Computed values

compound & space group & theory & atomic volume [A^3/atom] & measured \\
\hline
KAlTe2 & C2/c & r2SCAN+rVV10 & 35.1 & - \\
monoclinic Pt$_4$Br$_7$F$_9$ & #6 & rev-vdW-DF2 & 18.4 & - \\
tetragonal TiPdPt$_2$ & #123 & DFT (r2SCAN) & 14.9 & - \\
TbCrSi & Pnma & DFT (r2SCAN) & 19.7 & - \\
orthorhombic YPb$_2$Sn & #63 & DFT (r2SCAN) & 28.7 & - \\
hexagonal Na$_3$Be$_2$ZnP$_3$ & #189 & DFT (r2SCAN) & 18.3 & - \\
orthorhombic HfNi & #62 & DFT (r2SCAN) & 16.0 & - \\
rhombohedral Zr$_4$Tl$_2$C$_3$ & #166 & DFT (r2SCAN) & 16.9 & - \\
orthorhombic Co$_2$HfGe & #63 & DFT (r2SCAN) & 14.2 & - \\
NdN & Fm-3m & DFT (r2SCAN) & 17.1 & volume = 16.90 Å³/atom (diffraction) \\
monoclinic Y$_6$RhSe$_5$ & #12 & DFT (r2SCAN) & 24.4 & - \\
BaYb4Te5 & R-3m & r2SCAN+rVV10 & 32.5 & - \\
orthorhombic K$_2$AgBi & #63 & r2SCAN+rVV10 & 34.8 & K2AgBi (C2221): volume = 35.01 Å³/atom (diffraction) \\
monoclinic LaNd$_3$Ga$_4$O$_{12}$ & #6 & DFT (r2SCAN) & 11.6 & - \\
orthorhombic Li$_2$HgCl$_4$ & #74 & r2SCAN+rVV10 & 21.6 & - \\
tetragonal NaIr$_4$GaAl$_2$Ge & #129 & r2SCAN+rVV10 & 15.4 & - \\
orthorhombic Ac$_6$O$_5$I$_6$ & #25 & r2SCAN+rVV10 & 29.5 & - \\
monoclinic Mg$_{24}$IrMo$_6$ReN$_{32}$ & #8 & r2SCANh & 12.7 & - \\
orthorhombic Sc$_2$NiAs & #38 & DFT (r2SCAN) & 17.6 & - \\
orthorhombic RaPb$_2$TeSe$_2$ & #63 & r2SCAN+rVV10 & 33.6 & - \\
Ac2S3 & Pnma & hybrid DFT (HSE06) & 27.6 & - \\
triclinic CrRuRh$_2$InAs$_{12}$ & #2 & DFT (r2SCAN) & 18.7 & - \\
monoclinic ordered NaIn$_{0.4}$Ga$_{0.6}$O$_2$ & #12 & r2SCAN+rVV10 & 11.0 & - \\
Nd2Ni2In & I41/amd & DFT (r2SCAN) & 22.0 & - \\
trigonal CsPt$_5$Ga$_8$ & #164 & DFT (r2SCAN) & 20.0 & - \\
hexagonal Mo$_2$GeC & #194 & DFT (r2SCAN) & 13.1 & - \\
orthorhombic cerium monosilicide (CeSi) & #63 & DFT (r2SCAN) & 24.5 & CeSi (Pnma): volume = 24.42 Å³/atom (diffraction) \\
orthorhombic Ca$_2$Al$_2$Sn$_2$O$_9$ & #60 & hybrid DFT (HSE06) & 12.3 & volume = 12.25 Å³/atom (293 K, diffraction) \\
Pd4InGa3 & R3 & DFT (r2SCAN) & 15.6 & - \\
Ti2SnSeS4 & P21/c & r2SCAN+rVV10 & 21.6 & - \\
hexagonal K$_5$PS & #194 & r2SCAN+rVV10 & 34.3 & - \\
triclinic Ba$_{12}$Lu$_{22}$AgScO$_{48}$ & #1 & DFT (r2SCAN) & 14.9 & - \\